First-principles data

GFN1-xTB (tight binding) run on SbB5N6 in Amm2 finished: lowest optical phonon frequency at Γ (imaginary shown as negative) = -562.1 1/cm
PBE+D3(BJ) run on NbW2MoSe8 in P3m1 finished: cell length a = 3.314 Å, lattice constant c = 25.38 Å, mass density = 8.172 g/cm³, average nearest-neighbour interatomic distance = 2.548 Å, minimum distance from Mo to its nearest neighbors = 2.534 Å, d_max from Mo to its first coordination shell = 2.535 Å
PET-MAD-S 1.6+D3(BJ) (machine-learned potential) run on monoclinic Al2N5Sc2Y in C2/m (remark: without LO-TO splitting) finished: highest Γ-point phonon frequency = 697 1/cm
SevenNet-l3i5 (machine-learned potential) run on orthorhombic AuTh in Cmcm, +3% biaxial strain in the (001) plane, other dimensions held finished: ΔE vs. the undeformed cell = 27.28 meV atom⁻¹, ⟨σ∥⟩ (tension positive) = 5.022 GPa
PBE0 run on orthorhombic Li2O3Ti in Immm finished: computed energy gap = 4.34 eV
DFT-PBEsol run on orthorhombic Nb3O8V in Cmmm (remark: not the ground state) finished: electronic density of states near the Fermi level (within about 0.4 eV) = 0.474 states/eV per atom, spin polarization ratio near the Fermi energy = 27.80 %, maximum local spin moment = 1.436 μ_B
MACE-MPA-0 (machine-learned potential) run on hexagonal CuIr in P-6m2 finished: lowest optical phonon frequency at Γ (imaginary shown as negative) = 105.4 1/cm
hybrid DFT (HSE06) run on rutile TiO2 in P42/mnm, +0.75% biaxial strain in the (100) plane finished: computed smallest direct gap = 3.324 eV; vs lab value: unstrained TiO2 (rutile, P42/mnm): smallest direct gap = 3.2 eV
DFT-PBE run on trigonal Mn2SSe in P3m1 (remark: not the ground state) finished: average vF = 1.674 10⁵ m/s, maximum local spin moment = 4.155 μ_B
HSE06@PBE run on orthorhombic AlInN3Y in Imm2 finished: computed energy gap = 2.42 eV
DFT (r2SCAN) run on tetragonal Bi2LaLi in P4/nmm, -1.5% uniaxial strain along [110] finished: average transverse strain = 0.489 %
PW91 run on hexagonal CoMoSi in P-62m finished: computed energy gap = 0.00 eV
PBE+D3(BJ) run on Hf2SSe3 in P3m1, +2.4% uniaxial strain along [11-20] finished: cell length a = 3.695 Å, lattice constant c = 11.95 Å, mass density = 7.252 g/cm³, average nearest-neighbour interatomic distance = 2.617 Å, minimum distance from Se to its nearest neighbors = 2.655 Å, d_max from Se to its first coordination shell = 2.691 Å
DFT-PBE run on norsethite BaC2MgO6 in R-3m, +1.5% biaxial strain in the (10-10) plane (remark: without LO-TO splitting) finished: highest Γ-point phonon frequency = 1416 1/cm
DFT (LDA) run on tetragonal Cu2Rh in I4/mmm finished: electronic density of states near the Fermi level (within about 0.2 eV) = 1.086 states/eV per atom, average vF = 3.101 10⁵ m/s
DFT (r2SCAN) run on SeZn finished: conduction-band effective mass = 0.13 mₑ; vs lab value: electron mass = 0.13 m_e